{"formula": "rock salt AlN with Zn on 12.5% of the cation sites and Si on 12.5% of the cation sites", "case": "stress-free, one quasi-random Al36Zn6Si6N48 cell", "xc": "DFT (LDA)", "remark": "not checked against measurements", "a-axis length [angstrom]": 4.026}
{"formula": "tetragonal Zr5Te4", "sg": "#87", "xc": "DFT (r2SCAN)", "unit cell dimension a [angstrom]": 10.861, "unit-cell edge length c [angstrom]": 3.882, "measured": "a = 10.766, c = 3.842 Å (293 K, diffraction)"}